Crystal; Symmetry; Case; Theory; Remark; Volume [Å³/atom]; experiment
niobium monosulfide; P6̄m2; +0.75% uniaxial strain along [1-100]; r2SCAN+D3(BJ); -; 15.4; unstrained NbS (P-6m2): volume = 15.55 Å³/atom (diffraction)
TaCoNi2Al4; P4/mmm; -; DFT (PBEsol); -; 12.9; -
Nb₄CoPtAl₆; P3̄m1; -1.6% biaxial strain in the (0001) plane; MACE-MPA-0 (machine-learned potential); -; 15.2; -
MnAu₂Sn; Fm3̄m; +0.75% uniaxial strain along [111]; MS2; -; 18.1; -
Cr₂Ir₂Co₂GaSi; P4̄m2; -; DFT (PBEsol); -; 12.4; -
zirconium pentatelluride; Cmcm; -2% biaxial strain in the (001) plane; rev-vdW-DF2; -; 32.5; -
V5Pd; C2/m; -0.75% biaxial strain in the (001) plane; MEAM (force field); doubtful: it relaxed to a cell whose proportions differ from the given one's by over 8%; 14.0; -
Rb₂ZnH₄; I4/mmm; -; DFT (r2SCAN); -; 16.1; -